Benchmark for Mn3(SeO3)3·H2O (P-1)

Néel temperature. Calculations give 8.4 K with r2SCAN+U. In the lab it is 15 K (roughly, by magnetic susceptibility and neutron diffraction).

Volume. Calculations give 14.19 Å³/atom with r2SCAN+U. Measurements give 14.09 Å³/atom (293 K, diffraction) and 14.10 Å³/atom (diffraction).

Curie-Weiss temperature. Calculations give -41 K with r2SCAN+U. Measurements give -52 K (from a fit above 100 K, by magnetic susceptibility).